A15 Nb3Ge, -2% isotropic strain within the (110) plane by PET-OMat-S (machine-learned potential) => average volume per atom 16.9 A^3/atom [experimental value: unstrained Nb3Ge (Pm-3n): volume = 17.25 Å³/atom (diffraction)]
calcite-type NaNO3, pressure: 6 GPa by LDA => average volume per atom 10.1 A^3/atom [experimental value: NaNO3 (R-3c) at ambient pressure: volume = 12.48 Å³/atom (293 K, diffraction)]
stishovite (SiO2) (P4_2/mnm) by PET-OMat-S (machine-learned potential) => average volume per atom 8.0 A^3/atom [experimental value: volume = 7.76 Å³/atom (diffraction)]
SiGe (P-3m1) by PBE => average volume per atom 22.0 A^3/atom